DFT results

## ordered PbHf0.5Ti0.5O3 (Fm-3m)
SevenNet-l3i5 (machine-learned potential) results
remark: without LO-TO splitting
highest zone-center phonon: 802 cm-1

## DyMnAl3 (P4/mmm)
DFT-PBE results
lattice constant a: 6.428 Å
lattice constant c: 6.477 Å

## Nb3WS7Se (P3m1), pressure: 6 GPa
PBE+D3(BJ) results
lattice constant a: 3.217 Å
lattice constant c: 22.93 Å
density: 6.188 g/cm³
mean distance to the nearest neighbour: 2.437 Å
shortest distance from S to its first shell of neighbours: 2.409 Å
longest distance from S to its first shell of neighbours: 2.437 Å

## InAlPSb (P3m1), -3% biaxial strain in the (11-20) plane
DFT-PBE results
strain normal to the (11-20) plane: 2.587 %

## FeLi3 (Pm-3m)
DFT-PBE results
density of states within about 0.2 eV of the Fermi level: 1.320 states/eV per atom
mean Fermi velocity: 1.901 10⁵ m/s
spin polarisation near the Fermi level: -70.11 %
largest spin moment on one atom: 2.903 μB

## Sn3CdS4 (R-3m)
PET-MAD-S 1.6 (machine-learned potential) results
elastic constant C44: 31.33 GPa
Poisson's ratio (Hill average): 0.331
longitudinal speed of sound in a polycrystal: 4.163 km/s
transverse speed of sound in a polycrystal: 2.094 km/s
elastic Debye temperature: 244.0 K

## cubic GeTe
DFT (LDA) results
calculated band gap: 0.22 eV
measured: GeTe (distorted rock salt, R3m): band gap = 0.6 eV

## ordered In0.75Ga0.25Se (P3m1)
PBE+D3(BJ) results
shear modulus (Hill average): 15.58 GPa
Young's modulus (Hill average): 39.31 GPa
elastic constant C11: 67.82 GPa
elastic constant C12: 21.98 GPa
elastic constant C13: 12.47 GPa

## ordered PdSe0.75S1.25 (R3), (0001) plane strained biaxially by -1.6%
DFT-r2SCAN results
strain normal to the (0001) plane: 1.699 %

## tetragonal SiS2 (I-42d), -1.5% biaxial strain in the (001) plane
DFT (LDA) results
volume: 20.5 Å³/atom
measured: unstrained SiS2 (I-42d): volume = 21.34 Å³/atom (diffraction)

## NiP2 (Pnnm)
DFT-PBE results
calculated band gap: 0.00 eV
measured: NiP2 (monoclinic, C2/c): band gap = 0.5 eV (polycrystal, thermal gap extrapolated to 0 K, resistivity vs temperature)

## Sn4Cu (Ccce), (010) plane strained biaxially by -1.5%
PET-MAD-S 1.6 (machine-learned potential) results
remark: doubtful
volume: 24.4 Å³/atom

## WC-type TaAs
DFT-PBE results
density: 12.05 g/cm³
mean distance to the nearest neighbour: 2.632 Å
lattice constant a: 3.417 Å
lattice constant c: 3.486 Å
mean distance from the As site to its 6 nearest neighbours: 2.632 Å

## Mn2HfSr3O9 (P4mm), (001) plane strained biaxially by -0.75%
DFT-r2SCAN results
strain normal to the (001) plane: 0.524 %

## Ca3TiMn2O9 (P-3m1)
PBE+U results
calculated gap between filled and empty bands at the mesh's k-points, which can be wider than the band gap (0 if under 0.1 eV): 1.43 eV

## SrCr2Ga2O7 (C2/c)
PBE+U results
volume: 14.7 Å³/atom